DFT results

According to DFT-LDA, a neutral As vacancy in CsRb2Ag3As2 [R-3m] (32-atom cell) (remark: doubtful) has a calculated largest eigenvalue gap in the neighborhood of the Fermi level of 0.998 eV.
At the HSE06+SOC level, Na substituting for Li (4-fold site) in K2Li3I5 [C2/m] (1 in 9) shows a calculated largest eigenvalue gap in the neighborhood of the Fermi level of 4.554 eV and a calculated ε(lowest unoccupied) − ε(highest occupied) of 4.554 eV.
Experimentally, undoped MgSiO3 (enstatite, Pbca) has a band gap of 8.8 eV (300 K, normal-incidence specular reflectance). According to GW (G₀W₀@r2SCAN), molybdenum replacing magnesium (Mo_Mg) in magnesium metasilicate perovskite (1 in 8) has a calculated largest eigenvalue gap in the neighborhood of the Fermi level of 4.243 eV and a calculated ε(lowest unoccupied) − ε(highest occupied) of 4.243 eV.
At the HSE06 hybrid DFT level, arsenic replacing selenium (As_Se) (site 4 of 6) in Cu3GaAl2Se6 [C2] (1 in 12) shows a calculated largest eigenvalue gap in the neighborhood of the Fermi level of 1.510 eV and a calculated ε(lowest unoccupied) − ε(highest occupied) of 0.000 eV.
According to HISS, strontium replacing calcium (Sr_Ca) (site 1 of 2) in Ca2RuAgO6 [R3] (1 in 14) (remark: doubtful: the cell isn't fully relaxed) has a calculated largest eigenvalue gap in the neighborhood of the Fermi level of 1.775 eV, a calculated ε(lowest unoccupied) − ε(highest occupied) of 1.775 eV, a net spin magnetization integrated over the cell of 7 μB and a maximum local spin moment of 1.782 μB.
According to HSE06 hybrid DFT, a neutral S vacancy (site 2 of 6) in CdZn5S6 [Cm] (24-atom cell) has a calculated largest eigenvalue gap in the neighborhood of the Fermi level of 2.515 eV and a calculated ε(lowest unoccupied) − ε(highest occupied) of 2.515 eV.
At the HSE06 hybrid DFT level, the neutral oxygen vacancy (V_O) (site 4 of 4) in Lu2TaNbO8 [P2] (24-atom cell) shows a calculated largest eigenvalue gap in the neighborhood of the Fermi level of 3.255 eV and a calculated ε(lowest unoccupied) − ε(highest occupied) of 1.849 eV.
At the WC level, lead replacing manganese (Pb_Mn) in YMn3Al4O12 [Im-3] (1 in 6) (remark: not the ground state; doubtful) shows a calculated largest eigenvalue gap in the neighborhood of the Fermi level of 0.478 eV and a calculated ε(lowest unoccupied) − ε(highest occupied) of 0.192 eV.
Experiment gives In2O3 (R-3c) a band gap of 3.0 eV (corundum type, approximate). At the HSE06 hybrid DFT level, corundum-type indium oxide shows a calculated largest eigenvalue gap in the neighborhood of the Fermi level of 2.783 eV and a calculated ε(lowest unoccupied) − ε(highest occupied) of 2.783 eV.
At the DD-RSH-CAM level, NaAlP2S6 [Fdd2] shows a calculated largest eigenvalue gap in the neighborhood of the Fermi level of 4.571 eV and a calculated ε(lowest unoccupied) − ε(highest occupied) of 4.571 eV.
At the M11-L level, K2NiF4-type dicalcium silicate [I4/mmm] shows a calculated largest eigenvalue gap in the neighborhood of the Fermi level of 4.889 eV and a calculated ε(lowest unoccupied) − ε(highest occupied) of 4.889 eV.
Experiment gives undoped ScVO4 (I41/amd) an optical gap of 3.49 eV (77 K, lowest band of the luminescence excitation spectrum). According to HSE06 hybrid DFT, Sn substituting for V in scheelite-type ScVO4 [I41/a] (1 in 10) has a calculated largest eigenvalue gap in the neighborhood of the Fermi level of 3.658 eV, a calculated ε(lowest unoccupied) − ε(highest occupied) of 0.000 eV, a net spin magnetization integrated over the cell of 1 μB and a maximum local spin moment of 0.106 μB.
According to HISS, Y3AlO6 [R-3] has a calculated largest eigenvalue gap in the neighborhood of the Fermi level of 7.201 eV and a calculated ε(lowest unoccupied) − ε(highest occupied) of 7.201 eV.
Measurements on undoped Ca2SnO4 (Pbam) find a band gap of 5.05 eV. At the HISS level, hafnium replacing tin (Hf_Sn) in calcium orthostannate [Pbam] (1 in 4) shows a calculated largest eigenvalue gap in the neighborhood of the Fermi level of 5.598 eV and a calculated ε(lowest unoccupied) − ε(highest occupied) of 5.598 eV.
According to HSE06+D3(BJ), a neutral Se interstitial in ScSbSe2Te [P1] (40-atom cell) has a calculated largest eigenvalue gap in the neighborhood of the Fermi level of 1.234 eV and a calculated ε(lowest unoccupied) − ε(highest occupied) of 1.234 eV.
At the r2SCAN meta-GGA level, a neutral Hf-on-Mg antisite in MgHf2O5 [Cmc21] (32-atom cell) shows a calculated largest eigenvalue gap in the neighborhood of the Fermi level of 3.943 eV and a calculated ε(lowest unoccupied) − ε(highest occupied) of 0.938 eV.
At the HSE06 hybrid DFT level, HPb2PF10 [P-1] shows a calculated largest eigenvalue gap in the neighborhood of the Fermi level of 6.970 eV and a calculated ε(lowest unoccupied) − ε(highest occupied) of 6.970 eV.
According to AK13, the neutral sulfur vacancy (V_S) (site 1 of 5) in Pb3Cd3S5Se [P1] (24-atom cell) has a calculated largest eigenvalue gap in the neighborhood of the Fermi level of 0.972 eV and a calculated ε(lowest unoccupied) − ε(highest occupied) of 0.560 eV.
According to GW (G₀W₀@r2SCAN), Te substituting for S (6-fold site) in BaMg2S3 [Immm] (1 in 27) has a calculated largest eigenvalue gap in the neighborhood of the Fermi level of 3.279 eV and a calculated ε(lowest unoccupied) − ε(highest occupied) of 3.279 eV.
According to PBEsol0, Pb3Hf2SnO9 [P3m1] has a calculated largest eigenvalue gap in the neighborhood of the Fermi level of 4.854 eV and a calculated ε(lowest unoccupied) − ε(highest occupied) of 4.854 eV.
According to DD-RSH-CAM, tellurium replacing selenium (Te_Se) (site 4 of 4) in Ga3Se2S [P3m1] (1 in 12) has a calculated largest eigenvalue gap in the neighborhood of the Fermi level of 2.197 eV and a calculated ε(lowest unoccupied) − ε(highest occupied) of 2.197 eV.
At the RS-DDH level, GdTaO4 [P2/c] shows a calculated largest eigenvalue gap in the neighborhood of the Fermi level of 6.026 eV, a calculated ε(lowest unoccupied) − ε(highest occupied) of 6.026 eV and a maximum local spin moment of 6.934 μB.
According to optB86b-vdW, Sr3Ca15BiTe17 [Cm] (remark: doubtful: a missing or small moment may come from starting with too little spin, or none) has a calculated largest eigenvalue gap in the neighborhood of the Fermi level of 1.252 eV and a calculated ε(lowest unoccupied) − ε(highest occupied) of 0.000 eV.
Measurements on Mg3V2O8 (Cmce) find an optical gap of 3.85 eV (fundamental absorption boundary, optical absorption). At the DFT-LDA level, magnesium orthovanadate [R-3m] shows a calculated largest eigenvalue gap in the neighborhood of the Fermi level of 3.435 eV and a calculated ε(lowest unoccupied) − ε(highest occupied) of 3.435 eV.